Simulation summary

We ran r2SCAN meta-GGA on Li<sub>2</sub>SrB<sub>13</sub> (#65) and found that its calculated electronic band gap is 0.38 eV. We ran HSE06 hybrid DFT on Ba2TaSbP2 (Pnma) and found that its calculated electronic band gap is 0.56 eV. When Sc2MgSb2Te (Immm) is calculated with r2SCAN meta-GGA, the calculated electronic band gap is 0.00 eV. We ran DD-r2SCANH with spin-orbit coupling on scheelite SrWO4 (I41/a) and found that its calculated electronic band gap is 7.50 eV. When Li<sub>3</sub>CuS<sub>2</sub> (#72) is calculated with HSE06 hybrid DFT, the calculated electronic band gap is 3.10 eV. When orthorhombic magnesium tin nitride is calculated with HSE06 hybrid DFT, the calculated electronic band gap is 2.32 eV. Experiment gives MgSnN2 (alloy, Fm-3m) a band gap of 2.3 eV. We ran HSE06 hybrid DFT on tantalum pentoxide (#139) and found that its calculated electronic band gap is 2.51 eV. Experiment gives Ta2O5 (phase not stated) a band gap of 3.85 eV (crystalline). When SrPbS<sub>2</sub> (#141) is calculated with G0W0 with spin-orbit coupling, the calculated electronic band gap is 1.94 eV. We ran HSE06 with spin-orbit coupling on GeTe2 (I-42d) and found that its calculated electronic band gap is 0.58 eV. Measurements on GeTe2 (phase not stated) find an optical gap of 0.82 eV (film, annealed at 100 °C, partly crystallised, Tauc plot). When defect chalcopyrite zinc indium telluride is calculated with DFT (PBEsol), the calculated electronic band gap is 0.87 eV. Experiment gives it a band gap of 1.4 eV (roughly, a direct gap, at an unstated temperature, by optical absorption). When cesium hexafluoroarsenate (#166) is calculated with r2SCAN meta-GGA, the calculated electronic band gap is 6.63 eV. We ran HSE06 hybrid DFT on ZnInGaP4H4 (I-4) and found that its calculated electronic band gap is 2.80 eV. We ran r2SCAN meta-GGA on KGdHfO<sub>4</sub> (#113) and found that its calculated electronic band gap is 4.20 eV. We ran HSE06 hybrid DFT on SiSe (Cmc21) and found that its calculated electronic band gap is 1.76 eV. When AlZr<sub>3</sub>Si<sub>2</sub>Se<sub>3</sub> (#25) is calculated with r2SCAN meta-GGA, the calculated electronic band gap is 0.00 eV. We ran HSE06 hybrid DFT on NaHg<sub>11</sub>Zn<sub>5</sub>RuO<sub>18</sub> (#1) and found that its calculated electronic band gap is 1.61 eV.